Calculated properties

Crystal; Symmetry; measured; Method; Theoretical bandgap [eV]
CoSr₂O₃Cl; I4mm; -; HSE06; 3.44
CrSrF₄; I4/mcm; -; HSE06; 4.30
FePCl₈; Pbcm; -; r²SCAN+U+rVV10; 2.87
MgS2O7; Cm; -; HSE06; 7.23
Li₂KAs; Pmmn; -; HSE06; 1.38
RbLu2OF5; I-4m2; -; HSE06; 6.60
Fe₄Na₃As₂P₂; I4/mmm; -; r²SCAN; 0.00
BaBi2Te4; R-3m; -; rev-vdW-DF2; 0.48
Ga₂BO₃F₃; R32; -; r²SCAN0; 7.95
Sn₂Ge₅Te₂I₁₀; P3̄m1; -; HSE06; 0.72
Cd₂P₃I; C2/c; band gap 1.74 eV (powder); HSE06; 1.79
Cs₁₂S₅F₂; Cmmm; -; PBE; 1.92
AlSeCl; Pnnm; -; HSE06; 4.68
alpha-RbN3; I4/mcm; -; HSE06; 5.54
RuMnNa₂O₄; C2/m; -; r²SCAN+U; 0.20
Mn₃Zn₂O₈; R3̄m; -; HSE06; 2.74
B₂SeS; R3m; -; HSE06; 2.79
OsSbS; P2₁/c; band gap 1.2 eV (thermal gap, from data above 700 K, resistivity vs temperature); G0W0 with spin-orbit coupling; 1.50
Cs3LiNi2O4; I4/mmm; -; r²SCAN; 2.08
Mn2O3; C2/c; Mn2O3 (ζ, perovskite, P-1): band gap 0.45 eV (direct); r²SCAN+rVV10; 0.71
Tl₂BrCl; Fm3̄m; -; G0W0 with spin-orbit coupling; 2.71
CoSr₂SbO₆; P1̄; -; r²SCAN; 0.49
Zr3Rh2IrBi3; Cc; -; HSE06; 1.50
NiCs₂Sb₂; P3₁21; -; r²SCAN; 0.23
SnNaP; P6₃mc; optical gap 0.95 eV (from a Tauc plot for an indirect gap, at an unstated temperature, by diffuse reflectance); optB86b-vdW; 0.56
Ni₁₂CaB₆; R3̄m; -; r²SCAN; 0.00
NiBa₂TeO₆; Fm3̄m; -; HSE06; 3.33
CaLu2HfO6; P21; -; r²SCANh; 4.23
AgSbKr₂Cl₆; Fm3̄m; -; HSE06; 1.17
AgSrP; P6₃/mmc; -; HSE06; 0.90
Hg₄Cs₃F₁₂; P4/mmm; -; r²SCAN; 0.00
SrNa₂P₂; I4/mmm; -; HSE06; 0.28